Simulation summary

With r2SCAN+rVV10, we obtain for KAlSi2S6 (No. 1) a cell volume per atom of 22.6 A^3/atom.

With DFT-HSE06, we obtain for cesium tungstate (Cs2WO4) (No. 12) a net magnetic moment μ of 0.00 μ_B/atom.

With DFT-r2SCAN, we obtain for BaZn2 (Imma) a ΔH_f of -0.20 eV/atom.

With DFT-HSE06, we obtain for Li2AgO2 (No. 12) a net magnetic moment μ of 0.00 μ_B/atom.

Calculations on YMn7O12 (No. 204) with DFT-r2SCAN yield a largest atomic magnetic moment of 3.43 μB, a μ_0M_s of 1.61 T, a magnitude of the spin polarisation of the Fermi-level density of states of 100 % and a lowest energy among non-FM spin configurations, referenced to FM of 6 meV per magnetic atom.

Calculations on ferric arsenate (FeAsO4) (No. 152) with r2SCAN+U yield a cell volume per atom of 14.7 A^3/atom. In the lab, FeAsO4 (P21/c) shows a volume of 12.36 Å³/atom (diffraction).

Calculations on Y2Ir5P2 (No. 166) with DFT-r2SCAN yield a cell volume per atom of 16.6 A^3/atom.

With DFT-r2SCAN, we obtain for Rh2IrPtAl4 (No. 123) a ΔH_f of -1.08 eV/atom.